Within DFT (PBEsol), tetragonal ordered Na0.5Li0.5H [P4/mmm] (+2% biaxial strain in the (001) plane) is found to have a volume per atom of 11.4 Å³ per atom. Within WC, orthorhombic Zn3PBi [Pmm2] (+2.4% biaxial strain in the (001) plane) (remark: doubtful) is found to have a strain energy Es of 2.859 meV/atom. Within PET-MAD-S 1.6 (machine-learned potential), tetragonal TiO2 (titanium(IV) oxide) [P42/nmc] (at 10 GPa) is found to have a relative enthalpy ΔH vs. the P21/c polymorph of 79.25 meV/atom. tetragonal Ba2HfPbO6 [P4/mmm] was studied in r2SCAN meta-GGA, where its length of lattice vector a equals 4.232 angstrom, its c equals 8.445 angstrom, its mass density equals 8.304 g/cm³, its average nearest-neighbour interatomic distance equals 2.271 angstrom, its minimum distance from O to its nearest neighbors equals 2.057 angstrom and its maximum first-shell bond length around oxygen equals 2.165 angstrom. trigonal Zn3SSeTe [P3m1] (-0.75% biaxial strain in the (0001) plane) was studied in PBE+D3(BJ), where its volume per atom equals 23.0 Å³ per atom. Within vdW-DF2, γ-silver sulfoiodide is found to have a volume per atom of 26.5 Å³ per atom. Experiment gives Ag3SI (R3) a volume of 23.27 Å³/atom (diffraction). CdI2-type platinum(IV) selenide (+1.2% biaxial strain in the (0001) plane) was studied in r²SCAN+rVV10 (remark: doubtful: it relaxed to a cell whose proportions differ from the given one's by over 8%), where its average DOS within approximately ±0.2 eV of the Fermi level equals 0.152 states/eV per atom, its strain energy Es equals 3.030 meV/atom and its mean in-plane stress (negative in compression) equals 1.847 GPa. orthorhombic ordered W0.5Mo0.5 [Cmme] (-0.75% biaxial strain in the (001) plane) was studied in EAM (force field), where its strain energy Es equals 2.893 meV/atom and its mean in-plane stress (negative in compression) equals -3.971 GPa. hexagonal NaHgP [P63mc] was studied in DFT (PBE) (remark: without LO-TO splitting), where its ω_max(Γ) equals 237 cm-1. cubic CoTi [Pm-3m] was studied in DFT (PBEsol) (remark: not the ground state), where its volume per atom equals 12.7 Å³ per atom. Within SevenNet-l3i5 (machine-learned potential), cubic Zn2HfZrO6 [Fm-3m] (remark: without LO-TO splitting) is found to have an ω_max(Γ) of 912 cm-1. Within DFT (PBEsol), orthorhombic EuH2 (europium dihydride) [Pnma] is found to have a length of lattice vector a of 5.932 angstrom, a lattice parameter b of 3.628 angstrom, a c of 6.902 angstrom, a mass density of 6.886 g/cm³, an average nearest-neighbour interatomic distance of 2.345 angstrom and a minimum distance from Eu to any other atom of 2.285 angstrom. Experiment gives it a = 6.239, b = 3.796, c = 7.196 Å (diffraction, on the paper's own axes). orthorhombic RuCoPtSi6 [Imm2] (-0.75% biaxial strain in the (100) plane) was studied in DFT-LDA, where its average DOS within approximately ±0.2 eV of the Fermi level equals 0.239 states/eV per atom. trigonal LaNdO3 [P3m1] (+0.5% biaxial strain in the (0001) plane) was studied in DFT (PBE), where its highest spin magnetic moment among all atomic sites equals 2.800 μ_B, its strain energy Es equals 0.481 meV/atom and its mean in-plane stress (negative in compression) equals 1.002 GPa. trigonal Sc5AlN6 [P31m] was studied in DFT (PBE), where its calculated Eg^dir equals 0.770 eV. Within DFT (PBE), BiTaN2Cl2 [Cmmm] is found to have a length of lattice vector a of 7.176 angstrom, a lattice parameter b of 10.03 angstrom, a c of 3.205 angstrom, a mass density of 7.038 g/cm³ and an average nearest-neighbour interatomic distance of 2.248 angstrom.